Simulation summary

With DFT-LDA, we obtain for ZnSiPAs (11-20) (R3m) (slab thickness = 7.7 Å) a computed smallest direct gap of 0.835 eV.
With GGA-PBEsol, we obtain for a slab model of the (0001) surface of Al2Mg (slab thickness ca. 7 Å, Miller indices {111} in the underlying cubic lattice, Cd substitution at the outermost Al positions) (remark: doubtful) a density of states within about 0.2 eV of the Fermi level of 0.353 states/eV per atom.
Calculations on Sn2ZnMg3Si2N8 (C2) with vdW-DF2 (remark: doubtful) yield a hole mass (harmonic mean over directions) of 1.175 m_e.
Calculations on GeSi5 (Pm) with GFN1-xTB (tight binding) yield a volume of 22.4 Å³/atom.
Calculations on a nanosheet of Sn2TaHfS8 (P2/m) (thickness of 2 layers) with rev-vdW-DF2 yield a density of states within about 0.2 eV of the Fermi level of 0.148 states/eV per atom.
Calculations on a sheet of WMoTe3S with GGA-PBE yield a mean distance to the nearest neighbour of 2.575 Å, a height between the outermost atoms of 3.756 Å, a lattice constant a of 3.449 Å, a lattice constant b of 5.965 Å, a mean distance from S to its 3 nearest neighbours of 2.431 Å and a mean distance from Te to its 3 nearest neighbours of 2.730 Å.
With GGA-PBEsol, we obtain for the (110) surface of beta1-NiZn (P4/mmm) (3.8 Å film) a density of states within about 0.2 eV of the Fermi level of 0.534 states/eV per atom.
With r²SCAN, we obtain for Si2CGe (I-42d) a formation energy of 0.10 eV/atom.
Calculations on spinel Al2CdS4 with DFT-LDA (remark: doubtful: it includes the strain energy of another functional's geometry) yield a formation energy of -1.13 eV/atom.
With r²SCAN, we obtain for a sheet of PbO an ionization energy of 5.00 eV.
Calculations on a nanosheet of SnHfSe4 (P2/m) (1 ML) with GGA-PBE (remark: doubtful: the average over energy may be far from the value at the Fermi level itself, and can even change the other way) yield a density of states within about 0.2 eV of the Fermi level of 0.207 states/eV per atom.
With r²SCAN, we obtain for a neutral vacant Be site (VBe) in chalcopyrite SnBeAs2 (calculated in a cell of 32 atoms) a mean outward shift of the defect site's first shell of neighbours of -0.084 Å and a largest shift of a host atom of 0.088 Å.
Calculations on GeSi2N4 (010) (P21/m) (slab thickness = 5.9 Å) with GGA-PBEsol yield an ionization energy of 6.24 eV.
Calculations on a (100) slab of umangite (Cu3Se2) (slab thickness = 6.2 Å) with GGA-PBEsol yield a work function of 5.40 eV.
Calculations on a neutral vacant Ta site (VTa) in theta-TaN (P-6m2) (tantalum-rich, 36 atoms/cell) with PET-OMat-S (machine-learned potential) yield a formation energy of 2.31 eV.
With GGA-PBE, we obtain for a sheet of Bi4SeTe5 an ionization energy of 5.33 eV.
Calculations on In substituting for Ge in SnGeSi6 (P-42m) (1 in 4) with GGA-PBE yield a lattice constant a of 5.655 Å, a lattice constant c of 5.711 Å, a mean distance from the doped site to its 4 nearest neighbours of 2.582 Å and a change in volume per atom of 1.385 %.
Calculations on alpha-GaAgO2 (11-20) (R-3m) (slab thickness = 4.5 Å) with r²SCAN yield a mean distance to the nearest neighbour of 1.921 Å, a distance between the film's outermost nuclei of 3.049 Å and a shortest distance between two atoms of 1.822 Å.
With rev-vdW-DF2, we obtain for ordered GeS0.5Se0.5 (P21/m) a lattice constant a of 4.363 Å, a lattice constant b of 3.790 Å, a lattice constant c of 10.79 Å, a density of 4.769 g/cm³, a mean distance to the nearest neighbour of 2.493 Å and a β of the conventional cell of 90.53 °.
With r2SCAN+D3(BJ), we obtain for BiSbSe2Te (R3m) a computed widest gap near the Fermi level of 0.805 eV and a computed gap between filled and empty levels of 0.805 eV. Experimentally, BiSbSe2Te (alloy, R-3m) has a band gap of 0.26 eV (5 K, onset of infrared transmittance).
Calculations on a neutral Sb vacancy in Mg3Sb2 (P-3m1) (30-atom cell) with GGA-PBEsol yield a computed widest gap near the Fermi level of 0.441 eV and a computed gap between filled and empty levels of 0.000 eV. Experiment gives undoped Mg3Sb2 (P-3m1) a band gap of 0.82 eV (0 K).
Calculations on ordered In0.5Ga0.5P (100) (Pmn21) (slab thickness = 4.0 Å) with PBE+D3(BJ) (remark: doubtful: it includes the strain energy of another functional's geometry) yield a surface energy of 0.73 J/m2.
Calculations on a neutral Ga-on-Cu antisite defect (GaCu) in 2H-GaCuO2 (P63/mmc) (32-site supercell, all Δμ = 0 relative to the elemental phases) with GGA-PBEsol yield a formation energy of 0.16 eV.
Calculations on a neutral Pt-on-S antisite defect (PtS) in PtSTe (P3m1) (calculated in a cell of 27 atoms) with optB88-vdW yield a density of states within about 0.4 eV of the Fermi level of 0.249 states/eV per atom.